Calculated properties

Calculations on chalcopyrite AGSe (space group I-42d) ((001)-plane biaxial strain: -3.6%) with GGA-PBEsol yield a strain energy per atom of 12.07 meV atom⁻¹ and an average of the two in-plane principal stresses (tension taken as positive) of -2.271 GPa.

Calculations on GaAl3As4 (space group Pm) with PET-OMAD-S (machine-learned potential) yield a volume of 22.9 Å³/atom.

With GGA-PBE, we obtain for Zn5Mg3Se8 (space group Pm) an orientationally averaged effective hole mass (harmonic average) of 0.388 m_e.

Calculations on MAX-phase AlTi2N with LDA yield a N(E) within ~0.2 eV of EF of 0.458 states/eV per atom.

Calculations on FePd (space group P-6m2) with GGA-PBEsol yield a mean carrier speed at the Fermi energy of 3.441 10⁵ m/s, a spin polarisation near the Fermi level of -68.27 % and a highest spin magnetic moment among all atomic sites of 2.823 Bohr magnetons. Measurements on FePd (CuAuI type, P4/mmm) find an ordered moment of 2.85 μB (for Fe).

With PET-OMat-S (machine-learned potential), we obtain for K4ZnCSe (space group R3m) (-1% biaxial strain in the (0001) plane) a volume of 31.9 Å³/atom.

With GGA-PBE, we obtain for M-type lutetium tantalate (space group C2/c) (biaxially strained by -1.5% in the (010) plane, cell otherwise fixed) a mean nearest-neighbour (NN) spacing of 1.957 Å, a shortest Lu nearest-neighbour distance of 2.216 Å and a longest center-to-vertex distance in the Lu coordination polyhedron of 2.413 Å.

With GGA-PBE, we obtain for HfZrSr2O6 (space group Amm2) (at p = 6 GPa) a volume of 13.9 Å³/atom.

Calculations on Ge3Si7 (space group Cm) (+1.2% uniaxial strain along [100]) with Tersoff (force field) yield a volume of 20.9 Å³/atom.

With r²SCAN, we obtain for TiCo (space group Pm-3m) a bulk modulus B0 of 161 GPa. Measurements on it find a bulk modulus of 154 GPa.

With PBE0@PBE, we obtain for InGa2Sb2As (space group P3m1) (at p = 6 GPa) a calculated bandgap of 1.63 eV.

With GGA-PBE, we obtain for ScNbH2 (space group Pmmm) (+1.6% uniaxial strain along [100]) a N(E) within ~0.2 eV of EF of 0.477 states/eV per atom, a mean carrier speed at the Fermi energy of 3.107 10⁵ m/s, a strain energy per atom of 1.828 meV atom⁻¹ and a uniaxial stress (+ tensile, − compressive) of 3.124 GPa.